Task: estimate the PBEsol result for monoclinic WO3 (P21/c).
Answer: cell parameter a 7.618 Å, lattice constant b 7.499 Å, c-axis lattice parameter 7.699 Å, crystallographic density Dx 7.002 g/cc, ⟨dNN⟩ 1.809 Å and lattice angle β of the conventional cell 90.38 °
When it is measured, a = 7.297, b = 7.528, c = 7.68 Å (monoclinic, powder, P21/n setting, XRD Rietveld refinement, on the paper's own axes) and the density is 7.16 g/cm³ (crystalline, approximate).

Q: What does SevenNet-l3i5 (machine-learned potential) give for rhombohedral Al₈C₅ (R3̄m)?
A: The formation energy per atom is 0.27 eV per atom.

Q: What does PBE give for hexagonal ordered CsZnCl₁.₅Br₁.₅ (P6̄m2) (+2.4% isotropic strain within the (101̄0) plane)?
A: The average volume per atom is 33.1 Å³/atom.

Q: What does r2SCAN give for rhombohedral ordered Ga₀.₅Al₀.₅N (R3m)?
A: The average volume per atom is 11.1 Å³/atom.

Q: What does PET-OMAD-S (machine-learned potential) give for hcp Mg (P63/mmc) (-2.4% biaxial strain in the (11-20) plane)?
A: The E_strain is 5.776 meV per atom and the average in-plane stress (σxx + σyy)/2 (tensile > 0) is -1.708 GPa.

Q: What does PBEsol give for trigonal ordered Ga₀.₅Al₀.₅Sb (P3m1) (remark: without LO-TO splitting)?
A: The highest optical phonon frequency at Γ is 316 1/cm.

Q: What does PET-OMat-S (machine-learned potential) give for tetragonal bismuth (Bi) (P4/nmm) (under an applied pressure of 4.5 GPa)?
A: The average volume per atom is 31.1 Å³/atom.
When Bi (R-3m) at ambient pressure is measured, the volume is 35.38 Å³/atom (diffraction).

Task: estimate the PBE result for monoclinic NiPtSi₂ (Cc).
Answer: electronic density of states near the Fermi level (within about 0.4 eV) 0.275 states/eV per atom and ΔE vs. Pmc21 order 3.150 meV per atom

Q: What does PBE give for HgSnSe2 (R-3m)?
A: The crystallographic density Dx is 7.647 g/cc, the ⟨dNN⟩ is 2.956 Å, the cell parameter a is 4.198 Å, the c-axis lattice parameter is 20.37 Å and the average nearest-neighbor distance at the 6-coordinate Hg site is 2.965 Å.

Task: estimate the LDA result for rhombohedral copper gallium sulfide (CuGaS₂) (R3̄m) (-3% isotropic strain within the (0001) plane).
Answer: average volume per atom 14.5 Å³/atom
Measurements on unstrained CuGaS2 (I-42d) find a volume of 18.75 Å³/atom (diffraction).

Task: estimate the PET-OMAD-S+D3(BJ) (machine-learned potential) result for rhombohedral GaYN₂ (R3̄m).
Answer: formation energy per atom -1.07 eV per atom

Q: What does rev-vdW-DF2 give for monoclinic LuYCl₆ (C2)?
A: The average volume per atom is 28.7 Å³/atom.